Simulation summary

Compound & Symmetry & System & Functional & Result & measured \\
\hline
silver antimonide Ag₃Sb & Pm-3m, No. 221 & pressure: 15 GPa & DFT (LDA) & volume 16 Å³ per atom & Ag3Sb (Pmm2) at ambient pressure: volume = 18.93 Å³/atom (diffraction) \\
CoVO4 & Cmmm & - & DFT-PBE & density of states within about 0.2 eV of the Fermi level 0.477 states/eV per atom & - \\
zirconium titanium nitride ZrTi₃N₄ & Cmmm, No. 65 & uniaxial strain ε = +3% along [100] & vdW-DF-C09 & theoretical band gap 0.0 eV & - \\
Sb₃GaP₄ & Cm, No. 8 & in the In₃GaP₄ lattice & DFT-PBEsol & mean distance to the nearest neighbour 2.412 Å; mean distance from the Sb site to its 4 nearest neighbours 2.750 Å & - \\
lanthanum niobium oxide LaNbO₄ & P2/c, No. 13 & - & DFT (r2SCAN) & volume 14 Å³ per atom & LaNbO4 (C2/c): volume = 13.85 Å³/atom (diffraction) \\
Eu-Ga-Sn compound EuGaSn & Cmcm, No. 63 & - & PBE+U & net moment 0.0 μB per atom & - \\
LN-type ZnTiO₃ & - & - & PET-OMAD-S (machine-learned potential) & volume 10 Å³ per atom & - \\
indium aluminum arsenide In₇AlAs₈ & Pmm2, No. 25 & - & DFT-PBEsol & density 5.391 g/cm³; mean distance to the nearest neighbour 2.590 Å; lattice constant a 4.270 Å; lattice constant b 8.553 Å; lattice constant c 12.06 Å; mean distance from the Al site to its 4 nearest neighbours 2.502 Å & - \\
aluminum yttrium scandium oxide Al₂YScO₆ & P3m1, No. 156 & - & DFT-PBE & density 4.255 g/cm³; mean distance to the nearest neighbour 2.032 Å; lattice constant a 3.284 Å; lattice constant c 11.86 Å; mean distance from the Al site to its first shell of neighbours 2.084 Å & - \\
In₃BN₄ & Pm, No. 6 & - & DFT (r2SCAN) & mean distance from the B site to its 4 nearest neighbours 1.756 Å & - \\
Ti2PtNiSi2 & Pmn21 & -1.5% biaxial strain in the (010) plane & DFT-PBEsol & lattice constant a 3.645 Å; lattice constant b 6.277 Å; lattice constant c 7.066 Å; density 8.334 g/cm³; mean distance to the nearest neighbour 2.400 Å; shortest distance from Ni to its first shell of neighbours 2.312 Å & - \\
barium strontium hafnium oxide BaSrHf₂O₆ & P4/mmm, No. 123 & +0.8% (001) biaxial strain & HSE06@PBE & theoretical band gap 5.3 eV & - \\